formula	space group	observed	theory	bulk modulus [GPa]
orthorhombic TiO2 (titanium oxide)	Pnma	TiO2 (rutile, P42/mnm): bulk modulus = 215.5 GPa (adiabatic, ultrasonic)	r2SCAN	24
orthorhombic Sc-Rh-Ga compound Sc6RhGa5	Cmmm	-	r2SCAN	92
hexagonal LaPdSb (lanthanum palladium antimonide)	P63mc	-	r2SCAN+rVV10	86
TaRh2Pt	P4/mmm	-	r2SCAN	289
monoclinic PtGaS (platinum gallium sulfide)	P21	-	r2SCAN	127
monoclinic Ga2CuCaBa2F14	C2/c	-	r2SCAN	62
MgGaVO4	P4122	-	r2SCAN+U	193
beta-Bi2O3	-	bulk modulus = 38 GPa (powder, synchrotron X-ray diffraction in a diamond anvil cell)	r2SCAN	35